Simulation summary

Calculations on tetragonal CaPtGeSi₂ (I4mm, tetragonal) with PBEsol (remark: without LO-TO splitting) yield a highest optical phonon frequency at Γ of 351 1/cm.
With CHGNet 0.3.0 (machine-learned potential), we obtain for rhombohedral TiNbMo₂O₆ (R3, rhombohedral) (remark: doubtful: it relaxed to a cell whose proportions differ from the given one's by over 8%; without LO-TO splitting) a highest optical phonon frequency at Γ of 569 1/cm.
Calculations on trigonal Li₃LaBi₂ (P3̄m1, trigonal) with PBEsol (remark: without LO-TO splitting) yield a highest optical phonon frequency at Γ of 358 1/cm.
With HSE06, we obtain for Na3PS4 (Pmn21) (on the lattice of Ag3PS4) (remark: without LO-TO splitting) a highest optical phonon frequency at Γ of 601 1/cm. When unstrained Na3PS4 (P-421c) is measured, the highest zone-centre phonon is 570 cm⁻¹ (powder, 100 K, Raman).
With PBEsol, we obtain for cubic Nb₃Pd (Pm3̄n, cubic) (lattice fixed to that of V₃Pd) (remark: without LO-TO splitting) a highest optical phonon frequency at Γ of 347 1/cm.
With PBEsol, we obtain for tetragonal MgCdPb₂P₄ (I4̄, tetragonal) (remark: without LO-TO splitting) a highest optical phonon frequency at Γ of 352 1/cm.
With PET-OMat-S+D3(BJ) (machine-learned potential), we obtain for MgCdZn2S4 (P3m1) (remark: without LO-TO splitting) a highest optical phonon frequency at Γ of 387 1/cm.
With HSE06, we obtain for Heusler FeCo₂Ge ([111] axis strained uniaxially by +1.6%) (remark: without LO-TO splitting) a highest optical phonon frequency at Γ of 251 1/cm.